DFT results

r²SCAN0 run on tetragonal CsAuBr3 perovskite in I4/mmm, on the r2SCAN+rVV10 structure finished: calculated least direct gap = 1.37 eV [experimental value: optical gap = 1.6 eV (distorted perovskite, optical reflectivity)]
DD-r²SCANH run on BiTeI in P3m1, no. 156, on the r2SCAN+rVV10 structure finished: calculated least direct gap = 1.87 eV [experimental value: BiTeI (P-3m1): band gap = 0.38 eV]
B3LYP run on BiCu3O2(SeO3)2Cl francisite finished: calculated least direct gap = 3.13 eV
vdW-DF2 run on Ba2V4Te3O18 in C2/c, no. 15 finished: calculated least direct gap = 2.76 eV
HSEsol run on BaZnF4 in Cmc2_1, no. 36 finished: calculated least direct gap = 7.14 eV
optB86b-vdW run on La2Zr2O7 in Fd-3m, no. 227 finished: calculated least direct gap = 3.97 eV
SCAN run on TeCl4 in C2/c, no. 15 finished: calculated least direct gap = 3.28 eV
HSE06, corrected for spin-orbit coupling run on ferroelectric LiTaO3 finished: calculated least direct gap = 5.33 eV [experimental value: smallest direct gap = 4.9 eV (298 K)]
HSEsol run on Ba4Ru3O10 in Cmce, no. 64 finished: calculated least direct gap = 1.59 eV
an optimally tuned hybrid with spin-orbit coupling run on demicheleite-(Cl) (BiSCl), on the r2SCAN+rVV10 structure finished: calculated least direct gap = 2.20 eV [experimental value: band gap = 1.89 eV (experimental value quoted from Springer Materials)]
HSE06 run on Ruddlesden-Popper Sr2TiO4 finished: calculated least direct gap = 3.76 eV
HSEsol run on orthorhombic CaGeO3 perovskite finished: calculated least direct gap = 4.26 eV
G0W0 from r²SCAN run on jalpaite Ag3CuS2, on the r2SCAN structure finished: calculated least direct gap = 0.96 eV [experimental value: band gap = 1.05 eV (room-temperature tetragonal, powder, 300 K, diffuse reflectance)]
HISS run on BaSnS2 in P2_1/c, no. 14, on the r2SCAN+rVV10 structure finished: calculated least direct gap = 2.76 eV [experimental value: band gap = 2.4 eV (monoclinic)]
PBE+D3 run on rhombohedral Bi2Se3 in R-3m finished: calculated least direct gap = 0.18 eV [experimental value: band gap = 0.27 eV (tetradymite, 298 K)]
BEEF-vdW run on Na3VB6O13 in P2_12_12_1, no. 19 (remark: it relaxed far from the starting structure) finished: calculated least direct gap = 3.46 eV
G0W0 from PBE run on BaLa2In2Se7 in Pbam, no. 55, on the r2SCAN+rVV10 structure finished: calculated least direct gap = 1.64 eV
HISS run on La4InSbS9 in P4_12_12, no. 92, on the r2SCAN structure finished: calculated least direct gap = 3.61 eV [experimental value: optical gap = 2.07 eV]
vdW-DF-cx run on Cs2ZnGe3Se8 in P2_12_12_1, no. 19 finished: calculated least direct gap = 1.20 eV [experimental value: band gap = 2.31 eV (orthorhombic)]
PBEsol run on CdI2-type MnI2 finished: calculated least direct gap = 1.41 eV [experimental value: MnI2 (P-3m1): band gap = 4.4 eV (film, 1 layer, scanning tunnelling microscopy and spectroscopy)]
B3LYP run on Cs2HgSe2 in Pbam finished: calculated least direct gap = 2.98 eV [experimental value: band gap = 2.9 eV (powder, diffuse reflectance)]
PBEsol run on Ca3Al2Si3O12 in Ia-3d finished: calculated least direct gap = 5.13 eV
B3LYP run on wurtzite-derived Zn2PN3, on the r2SCAN structure finished: calculated least direct gap = 5.40 eV
PBE0 run on BiCuOSe in P4/nmm, on the r2SCAN structure finished: calculated least direct gap = 1.85 eV